- 1T-hafnium disulfide (P-3m1): r2SCAN0 calculated E_g 2.76 eV [observed: band gap 2.0 eV (1T layered)]
- Mg3ZnTi2O8 (R-3m): HSE06 calculated E_g 5.53 eV
- Ba2ZrNbO6 (Fm-3m), at 4 GPa: PBEsol calculated E_g 0.00 eV
- Rb2K2Au4Se3S (Imm2): r2SCAN atomic volume 31.0 Å³ per atom
- Sr2Co3Ge (R-3m): PBEsol ρ 6.972 g/cm³, mean nearest-neighbor separation 2.718 Å, a 5.321 Å, length of lattice vector c 12.37 Å, average Co-site bond length (12 nearest neighbors) 2.841 Å
- Ba2NiAgN (P4/mmm): r2SCAN atomic volume 24.0 Å³ per atom
- BSiSbN4 (R3): PBEsol (remark: without LO-TO splitting) highest Γ-point phonon frequency 1220 cm^-1
- InGa3Sb4 (R3m): PET-OMat-S (machine-learned potential) elastic stiffness coefficient c44 21.19 GPa, Hill-averaged Poisson ratio 0.252, Vickers hardness H_V from an empirical formula 3.551 GPa, polycrystalline longitudinal elastic wave velocity v_l 3.652 km s⁻¹, S-wave velocity of the polycrystalline material 2.103 km s⁻¹, θ_D from the mean sound velocity 219.8 K
- ZrTiS4Br4 (C2): HSE06+D3(BJ) atomic volume 24.0 Å³ per atom
- CaCo2SiSn (I4mm): PBEsol incompressibility 100 GPa
- GeSi5C6 (P31m), at the lattice parameters of SnSi5C6: HISS calculated min. direct gap 3.781 eV
- HfZrS4 (P2/m), -3% uniaxial strain along [010]: r2SCAN+D3(BJ) calculated E_g 0.99 eV
- TiNbN2 (Pmm2): TM DOS near E_F (about ±0.2 eV) 0.625 states/eV per atom, average electron speed at the Fermi level 2.785 10⁵ m/s
- BeZn3SeTeS2 (Pmm2): r2SCAN average electronic part of the relative permittivity 6.216, orientationally averaged refractive index in the long-wavelength limit 2.493
- Sr3Al2As3P (C2): PBEsol CBM effective mass 0.65 m₀
- CsRbH2I4 (I422): vdW-DF3-opt2 elastic stiffness coefficient c33 11.77 GPa, elastic stiffness coefficient c44 3.02 GPa, Hill-averaged Poisson ratio 0.325, polycrystalline longitudinal elastic wave velocity v_l 2.054 km s⁻¹, S-wave velocity of the polycrystalline material 1.046 km s⁻¹, θ_D from the mean sound velocity 103.3 K
- Nb4TeSe (Imma): HISS calculated E_g 0.00 eV
- Ga4NPAs2 (Pm): MACE-MPA-0 (machine-learned potential) lowest q = 0 optical phonon frequency ν_opt (minus sign if imaginary) 68.90 cm^-1
- Cu5AuIn2 (I4/mmm): r2SCAN formation energy 0.00 eV/atom
- Cd3MgS3Se (R3m): PBEsol static dielectric constant 9.1
- Ga2AlP2As (P-3m1): r2SCAN (remark: without LO-TO splitting) highest Γ-point phonon frequency 283 cm^-1
- SrLa2Au (P4mm): PBEsol incompressibility 30 GPa
- Na2BrI (R-3m): PET-OMAD-S (machine-learned potential) lowest q = 0 optical phonon frequency ν_opt (minus sign if imaginary) 58.86 cm^-1
- VMn2 (I4/mmm): HISS calculated E_g 0.00 eV